First-principles data

We ran r2SCAN on CoMnSb (Fm3̄m) and found that its sizes of spin moments (with spin-orbit coupling, Co) is 0.87 μB and its net spin moment (with spin-orbit coupling) is 3.65 μB per formula unit. We ran r2SCAN on RhNbSi (Pnma) and found that its absorption of a small sphere in water (400 to 700 nm) is 11 μm²/μm³ and its absorption of a small sphere in water (700 to 1350 nm) is 3.1 μm²/μm³. We ran r2SCAN+rVV10 on CsK2Hg2Br7 (I4/mmm) and found that its nearest neighbours (Hg–Br) is 2.69 Å, its nearest neighbours (K–Br) is 3.21 Å and its nearest neighbours (Cs–Br) is 3.87 Å. We ran r2SCAN+rVV10 on SnInCuSe₄ (I4̄) and found that its electrons per atom (filled shells, Cu 3d) is 9.8, its band centre from the valence band top (filled shells, Cu 3d) is -1.58 eV, its electrons per atom (filled shells, In 5s) is 1.0, its band centre from the valence band top (filled shells, In 5s) is -6.46 eV, its electrons per atom (filled shells, In 5p) is 1.6 and its electrons per atom (filled shells, Sn 5s) is 1.3. We ran r2SCAN+rVV10 on C₅H₅NO₄S (P2₁2₁2₁) and found that its field gradient Vzz (N) is 2.75 ×10²¹ V/m², its field gradient's asymmetry (N) is 0.61, its quadrupole coupling size (N) is 1.36 MHz, its highest NQR line (N) is 1.23 MHz, its field gradient Vzz (S) is -1.82 ×10²¹ V/m² and its field gradient's asymmetry (S) is 0.33. When PdCuAg2 (Pmma) is calculated with r2SCAN, the states at the Fermi level is 0.26 per eV per atom. We ran r2SCAN+U+rVV10 on PuCu₅Br₁₂ (C2/m) and found that its band centre from the Fermi level (filled shells, Br 4p) is -2.93 eV. When YSm₂CeN₄ (P2/m) is calculated with r2SCAN, the nearest neighbours (Ce–N) is 2.47 Å, the nearest neighbours (Y–N) is 2.47 Å and the nearest neighbours (Sm–N) is 2.53 Å. We ran HSE06 on huntite-type YCr₃B₄O₁₂ and found that its sizes of the largest moments within atomic spheres (Cr) is 2.46 μB. When the 119Sn Mössbauer spectrum of SrRuPdSn2 (P4/nmm) is calculated with r2SCAN, the mean isomer shift against CaSnO3 or SnO2 is 1.77 mm/s. When KAu(NO3)4 (P21/c) is calculated with r2SCAN shifted to the HSE06 gap, the refractive index at long wavelengths is 1.73, the electronic permittivity is 2.99, the refractive index at 589 nm is 1.79, the birefringence at long wavelengths is 0.131, the birefringence at 589 nm is 0.158 and the Abbe number is 17. When Ir₄Ru₄Co (I4/mmm) is calculated with r2SCAN, the bulk modulus is 327 GPa. We ran r2SCAN on Al₃ZnSr₃ (C2/m) and found that its electrons per atom (filled shells, Zn 3d) is 10, its band centre from the Fermi level (filled shells, Zn 3d) is -7.30 eV, its electrons per atom (filled shells, Al 3p) is 3.0 and its band centre from the Fermi level (filled shells, Al 3p) is -1.59 eV. We ran r2SCAN+U shifted to the HSE06 gap on V₂KCs₂F₇ (I4/mmm) and found that its refractive index at 589 nm (across c) is 1.57 and its refractive index at 589 nm (along c) is 1.58. We ran r2SCAN on Sn₄Pt₂Fe (R3̄m) and found that its mean Bader basin volume (Fe) is 13.8 Å³, its mean Bader basin volume (Pt) is 24.0 Å³ and its mean Bader basin volume (Sn) is 21.2 Å³. When Hf3Cu4Si2 (P-62m) is calculated with r2SCAN, the nearest neighbours (Cu–Si) is 2.41 Å, the nearest neighbours (Cu–Cu) is 2.51 Å and the nearest neighbours (Hf–Cu) is 2.59 Å. When Eu₃K₉Si₁₂O₃₂F₂ (P1̄) is calculated with r2SCAN, the volume is 15.3 Å³/atom. In the lab, it shows a volume of 15.32 Å³/atom (296 K, diffraction). We ran r2SCAN on La3CoWO6S3 (P63/m) and found that its formation energy is -2.69 eV/atom. When Ru₃MnZr₄ (P4/mmm) is calculated with r2SCAN, the volume is 17.6 Å³/atom. We ran r2SCAN+U on W₂SnMnLi₄O₁₂ (P1) and found that its nearest neighbours (Mn–O) is 1.82 Å, its nearest neighbours (W–O) is 1.83 Å, its nearest neighbours (Li–O) is 1.93 Å and its nearest neighbours (Sn–O) is 2.00 Å. When MgLiRbPo₂ (I4̄m2) is calculated with HSE06, the calculated band gap is 2.01 eV. When ZrSc₃Sb₂ (P4̄m2) is calculated with r2SCAN, the formation energy is -0.86 eV/atom. We ran r2SCAN on Cu₄Pd₅Mg (P4/mmm) and found that its states at the Fermi level is 0.26 per eV per atom. We ran r2SCAN+rVV10 on CeBr₂Cl₂ (P2/c) and found that its shear modulus is 4.4 GPa, its Young's modulus is 11.6 GPa, its Poisson ratio is 0.31, its density is 3.74 g/cm³, its hydrostatic bulk modulus is 10.0 GPa and its universal anisotropy index is 0.62.